DFT results

MACE-MPA-0 (machine-learned potential) predicts that LaLuAsBi in R3m has a C44 of 49.08 GPa, an isotropic Poisson ratio (VRH) of 0.263, a polycrystalline longitudinal sound velocity of 3.554 km/s, a transverse elastic wave velocity in the polycrystal of 2.016 km/s and a Debye temperature from elastic constants of 215.8 K. PBEsol predicts that Ba2Sc2S5 in Ima2 has a D_calc of 3.647 g/cm³, a mean nearest-neighbour distance of 2.587 Å, a lattice parameter a of 19.36 Å, a lattice parameter b of 7.202 Å, a lattice constant c of 6.855 Å and an average distance from the Sc site to its first coordination shell of 2.504 Å. TPSS predicts that Cu2MgSnS2Se2 in C2 has a calculated Eg (direct) of 0.236 eV. vdW-DF-cx+U gives Y₂Zn₂Cu in C2/m (in the La₂Zn₂Cu lattice) an electronic DOS in a window of about ±0.2 eV centered on the Fermi energy of 0.822 states/eV per atom. PBEsol gives Ti₆MnCo in I4/mmm (pressure: 6 GPa) an electronic DOS in a window of about ±0.2 eV centered on the Fermi energy of 1.114 states/eV per atom. PBEsol predicts that CdSbSe₂Cl in C2/m has a G_VRH of 16.63 GPa, a Young's modulus E in the Hill approximation of 42.54 GPa, an isotropic Poisson ratio (VRH) of 0.279, a polycrystalline longitudinal sound velocity of 3.135 km/s and a transverse elastic wave velocity in the polycrystal of 1.736 km/s. HSE06 predicts that YLuZn₂P₂O₂ in P2/m has a calculated Eg (direct) of 1.906 eV and a median optical excitation energy of 5.586 eV. PET-OMat-S (machine-learned potential) predicts that V3Pd2Pt in P4/mmm has a volume of 14.2 Å^3/atom. PBEsol gives Mn3Fe3Co2Ni2 in P4mm (-0.75% biaxial strain in the (001) plane) (remark: doubtful) a net spin moment of 0.76 μB/atom. MACE-MPA-0 (machine-learned potential) gives CaRuIn in Pnma (remark: without LO-TO splitting) a highest Γ-point phonon frequency of 177 cm⁻¹. HSE06 gives Cu2ZnSiSe4 in Pmn21 a strong optical absorption onset E_onset at 10 μm⁻¹ of 3.225 eV, a power reflection coefficient at 589 nm of 24.63 %, an index of refraction at 589 nm of 2.969, an extinction coefficient k at 589 nm of 0.068, an index of refraction at 193 nm of 2.652 and an extinction coefficient k at 193 nm of 1.568. SevenNet-0 (machine-learned potential) gives Ru₂Co₂Ni₃ in Cmmm (remark: without LO-TO splitting) a highest Γ-point phonon frequency of 289 cm⁻¹. GLLB-SC gives CdTe in R-3m an electron effective mass m* of 0.15 m_0. When CdTe (F-43m) is measured, the electron mass is 0.11 m_e (density-of-states). rev-vdW-DF2 gives Pt₄S₃Se₃Te₂ in Cm (strained +3.6% in shear between [100] and [010]) a calculated Eg of 0.00 eV. HSE06+D3(BJ) predicts that C₆HBr₂N₃O₆ in C2 (pressure: 3 GPa) (remark: without LO-TO splitting) has a highest Γ-point phonon frequency of 3279 cm⁻¹. HSE06+BSE gives Sn₃P₄ in P4̄3m ((111)-plane biaxial strain: +1.6%, cell clamped out of plane) a median optical excitation energy of 3.614 eV. PET-MAD-S 1.6 (machine-learned potential) predicts that InTe in Fm-3m (at 1.5 GPa) has a volume of 29.2 Å^3/atom. Experiment gives InTe (Fm-3m) at ambient pressure a volume of 29.22 Å³/atom (diffraction). r2SCAN gives PdNiSn2 in P4mm (+3% biaxial strain in the (001) plane) a lattice parameter a of 3.769 Å, a lattice constant c of 5.286 Å, a D_calc of 8.899 g/cm³, a mean nearest-neighbour distance of 2.608 Å, a minimum first-shell distance around Ni of 2.632 Å and a d_max from Ni to its first coordination shell of 2.783 Å. PBEsol predicts that TaV₂Ti₂Si₁₀ in I4/mmm has a formation energy per atom of -0.49 eV/atom. HLE17 predicts that B₅P₂NSb₂ in R3m has an electronic DOS in a window of about ±0.2 eV centered on the Fermi energy of 0.059 states/eV per atom. MACE-MPA-0 (machine-learned potential) predicts that Cu6NbVTe8 in P-4m2 has a formation energy per atom of -0.30 eV/atom. SOGGA gives Fe₄CoPt₃B₄ in Amm2 (remark: doubtful: it includes the strain energy of another functional's geometry) a formation energy per atom of -0.20 eV/atom. SevenNet-l3i5 (machine-learned potential) gives Mn2CuAl5 in Amm2 a formation energy per atom of -0.21 eV/atom. PET-MAD-S 1.6 (machine-learned potential) gives Y₄CSeS in Imma a volume of 23.9 Å^3/atom.